Calculations on ordered ZnSe0.125Te0.875 in Pmm2 with DFT-r2SCAN yield a volume per atom of 28 Å3/atom.

With DFT-r2SCAN, we obtain for Nb10Ta in C2/m (at 15 gigapascals) a volume per atom of 17 Å3/atom.

Calculations on In2TiZn in P4/mmm with DFT-PBEsol yield a density of states N(E) averaged over approximately E_F ± 0.2 eV of 0.336 states/eV per atom, an average Fermi velocity of 5.843 10⁵ m/s, a VRH shear modulus G of 55.87 GPa, a Young's modulus (Voigt–Reuss–Hill average) of 140.4 GPa, an elastic stiffness constant C11 of 170.6 GPa and an elastic stiffness constant C12 of 57.81 GPa.

Calculations on CaIr2In2 in I4/mmm (+3% uniaxial strain along [001]) with vdW-DF-C09 yield a volume per atom of 22 Å3/atom.

In experiments on Br6PdRb2 (Fm-3m), the volume is 27.94 Å³/atom (diffraction). Calculations on vacancy-ordered double perovskite Br6PdRb2 with r²SCAN+D3(BJ) yield a volume per atom of 31 Å3/atom.

Calculations on LaN2OTa in P3221 with AM05 yield a hole effective mass m_h* harmonically averaged over directions of 1.104 m0 and an E − E(Fmmm) of -25.35 meV/atom.

With DFT-PBEsol, we obtain for CLa2Mn2Si2 in C2/m (at the lattice parameters of La2Mn2CGe2) a mean distance to the closest neighbouring atom of 2.214 Å and a mean Si-site bond distance (CN = 3) of 2.315 Å.

Experiment gives Ar (solid, Fm-3m) at ambient pressure an electron mass of 0.45 m_e (from Wannier series of methyl iodide impurity, impurity absorption spectra). Calculations on fcc Ar (at 3 gigapascals) with DFT-r2SCAN yield an electron effective mass m* of 0.50 m0.

Calculations on Co2Cu2Ti3 in I4/mmm (at 3 gigapascals) with AM05 yield a magnetization M of 0.1 μB per atom.

With GFN1-xTB (tight binding), we obtain for Ge2SiC in R-3m (at 1.5 GPa) a volume per atom of 19 Å3/atom.

Calculations on PdNi6Sn4 in P3m1 with AM05 (remark: doubtful: it includes the strain energy of another functional's geometry) yield a ΔE_f of -0.1 eV atom⁻¹.

With DFT-r2SCAN, we obtain for In3GaP3Bi in Cm a volume per atom of 27 Å3/atom.

With DFT-r2SCAN, we obtain for O3SiZn in Ibam (ε = +2% along [001], all other strain components zero) a strain energy E_s of 5.483 meV/atom and an applied uniaxial stress (σ > 0 for tension) of 6.261 GPa.

With HSE06+D3, we obtain for N2O in Pnma (at 8 gigapascals) a first-shell O bond distance (max.) of 1.183 Å and a volume change of -31.24 %.

With DFT-r2SCAN, we obtain for HfRhIn5 in P4/mmm (at 1 GPa) an a-axis length of 4.554 Å, a c-axis lattice parameter of 7.208 Å, a density of 9.504 g/cc, a mean distance to the closest neighbouring atom of 2.833 Å, a minimum first-shell coordination distance d_min of Rh of 2.724 Å and a first-shell Rh bond distance (max.) of 2.724 Å.

Calculations on MgPd4Ti in Cmmm with DFT-PBEsol yield a lowest zone-centre optic mode frequency (negative when imaginary) of 34.97 1/cm.